Simulation summary

In the lab, bulk LaNiC2 (Amm2) shows a band gap of 0 eV (a metal, no gap). The (010) surface of LaNiC2 [Amm2] (4.6 Å film) was studied in DFT (PBE), where its calculated band gap equals 0.00 eV.